DFT results

When Zr₂N₂O [I4/mmm, tetragonal] is calculated with WC, the bulk modulus B0 is 157 GPa.
When CdThBr₆ [C2/m, monoclinic] is calculated with LDA (VWN), the effective mass of electrons is 0.49 mₑ.
We ran DFT (r2SCAN) on Mg2Ge [P4/nmm] and found that its c-axis resistivity scaling figure of merit (ρ0λ) is 39.08 10⁻¹⁶ Ω m².
When BaCa3S4 [Cmmm] is calculated with DFT (r2SCAN), the mean clamped-ion dielectric constant is 4.588 and the isotropically averaged refractive index n(λ → ∞) is 2.142.
When WTiV₂C₄ [Pmm2, orthorhombic] is calculated with SevenNet-0 (machine-learned potential), the lowest zone-center optical phonon frequency (negative if imaginary) is 84.95 1/cm.
When Mg₅Y₃ [I4/mmm, tetragonal] is calculated with rev-vdW-DF2, the D(E) averaged from about 0.2 eV below to about 0.2 eV above EF is 0.811 states/eV per atom.
We ran DFT-PBEsol on CdO [Pm-3m] and found that its volume is 12.1 Å³ per atom. Experimentally, CdO (Fm-3m) has a volume of 12.94 Å³/atom (diffraction).
When Gd₃CuAg₂O₆ [C2/m, monoclinic] is calculated with DFT-PBEsol, the volume is 16.5 Å³ per atom.
When AlB₃P₂As₂ [P3m1, trigonal] is calculated with DFT (r2SCAN), the lattice parameter a is 3.405 Å, the cell length c is 11.66 Å, the calculated density is 3.846 g/cm³, the average distance from each atom to its closest neighbor is 2.059 Å, the d_min(B–first shell) is 1.981 Å and the longest B bond length in the first coordination shell is 2.091 Å.
When Pb₂F₂ClBr [P4mm, tetragonal] is calculated with PET-MAD-S 1.6 (machine-learned potential), the shear modulus (VRH average) is 18.78 GPa, the modulus of elasticity (Hill average) is 49.46 GPa, the elastic tensor component C11 is 80.19 GPa, the elastic tensor component C12 is 38.87 GPa, the elastic tensor component C13 is 35.18 GPa and the elastic tensor component C33 is 46.59 GPa.
When ZnS [P3m1, trigonal] (+1.8% shear deformation between [0001] and [11̄00]) is calculated with Stillinger-Weber (force field), the elastic strain energy is 0.412 meV atom⁻¹ and the shear stress τ is 0.376 GPa.
We ran DFT-PBEsol on Ba2Pt [R-3m] and found that its volume is 42.6 Å³ per atom.
When HfSn₂O₆ [P3̄1m, trigonal] (uniaxial strain ε = +2.4% along [0001]) is calculated with DFT (r2SCAN), the lattice parameter a is 5.220 Å, the cell length c is 4.658 Å, the calculated density is 7.733 g/cm³, the average distance from each atom to its closest neighbor is 2.074 Å, the d_min(Sn–first shell) is 2.069 Å and the longest Sn bond length in the first coordination shell is 2.069 Å.
When Na₂CoO₂ [R3̄m, rhombohedral] is calculated with SevenNet-0 (machine-learned potential), the volume is 17.4 Å³ per atom.
We ran DFT-PBEsol on AlN [R3m, rhombohedral] (uniaxial strain ε = +1.6% along [0001]) and found that its volume is 10.6 Å³ per atom. When unstrained AlN (P63mc) is measured, the volume is 10.43 Å³/atom (diffraction).
We ran DFT (r2SCAN) on NiAl₂ [P6̄2m, hexagonal] (in the unit cell of IrAl₂) and found that its ρab (phonon-limited, 300 K) is 22.46 μΩ·cm, its phonon-limited resistivity along the c axis at 300 K is 25.67 μΩ·cm, its electron-phonon coupling strength λ is 0.505 and its electron mean free path at 300 K is 7.561 nm.
When MgGeP2O8 [C2/m] is calculated with B3PW91, the calculated min. direct gap is 5.868 eV.
When Ti₃Ru [P4/mmm, tetragonal] is calculated with RPA@r2SCAN, the formation enthalpy is -0.33 eV/atom.
When Na2Bi2O2SSe [P4mm] (-1.5% uniaxial strain along [001]) is calculated with DFT (LDA), the elastic strain energy is 0.903 meV atom⁻¹ and the tension-positive uniaxial stress is -1.022 GPa.
We ran PET-OMAD-S (machine-learned potential) on CdZn3S3Te [Cm] (+3% uniaxial strain along [100]) and found that its lowest zone-center optical phonon frequency (negative if imaginary) is 35.65 1/cm.
When Pd₃Si₂ [R3̄m, rhombohedral] (ε_biax = +2.4% in the (0001) plane) is calculated with DFT (r2SCAN) (remark: without LO-TO splitting), the highest phonon wavenumber at q = 0 (without LO–TO splitting) is 371 1/cm.
When BeCd₂S₃ [I4̄m2, tetragonal] is calculated with DFT-PBEsol, the elastic tensor component C33 is 106.3 GPa, the elastic tensor component C44 is 30.41 GPa, the Poisson's ratio (Voigt–Reuss–Hill average) is 0.344, the vL (polycrystal) is 4.849 km s⁻¹, the speed of sound (shear waves, polycrystal) is 2.365 km s⁻¹ and the Debye temperature (elastic) is 287.8 K.
When SrAgSCl [P4/nmm, tetragonal] (uniaxial strain ε = -2.4% along [001]) is calculated with DFT (r2SCAN), the mean transverse normal strain is 0.836 %.
We ran DFT (r2SCAN) on LaZrSi [P4/nmm, tetragonal] and found that its volume is 25.1 Å³ per atom.
We ran DFT-PBEsol on CdHgO₂ [R3̄m, rhombohedral] and found that its formation enthalpy is -0.73 eV/atom.
When Sn₂Si₃C₃ [Pm, monoclinic] (+1% (100) biaxial strain, out-of-plane dimension fixed) is calculated with rSCAN, the D(E) averaged from about 0.2 eV below to about 0.2 eV above EF is 0.175 states/eV per atom.
We ran PET-OMat-S (machine-learned potential) on In₄Al₂PSb₅ [P3m1, trigonal] (ε_biax = -3% in the (0001) plane) (remark: without LO-TO splitting) and found that its highest phonon wavenumber at q = 0 (without LO–TO splitting) is 315 1/cm.
When BaCu2B2 [I4/mmm] is calculated with DFT (r2SCAN), the calculated density is 5.848 g/cm³, the average distance from each atom to its closest neighbor is 2.317 Å, the lattice parameter a is 3.782 Å, the cell length c is 11.36 Å and the mean distance between the copper site and the 4 closest atoms is 2.056 Å.
When MoAl₄ [I4/m, tetragonal] (in the unit cell of CoAl₄) is calculated with vdW-DF2, the D(E) averaged from about 0.2 eV below to about 0.2 eV above EF is 0.615 states/eV per atom.
We ran hybrid DFT (HSE06) on Zr₂TiAu [P4/mmm, tetragonal] (ε_biax = -0.8% in the (100) plane) and found that its lowest zone-center optical phonon frequency (negative if imaginary) is 91.61 1/cm.
We ran MACE-MPA-0 (machine-learned potential) on NaAgC₂ [P4/mmm, tetragonal] and found that its shear modulus (VRH average) is 17.65 GPa, its modulus of elasticity (Hill average) is 45.61 GPa, its elastic tensor component C11 is 43.33 GPa, its elastic tensor component C12 is 9.22 GPa, its elastic tensor component C13 is 11.40 GPa and its elastic tensor component C33 is 276.9 GPa.
When CaMgSi [F-43m] is calculated with DFT-PBEsol, the bulk modulus B0 is 46 GPa.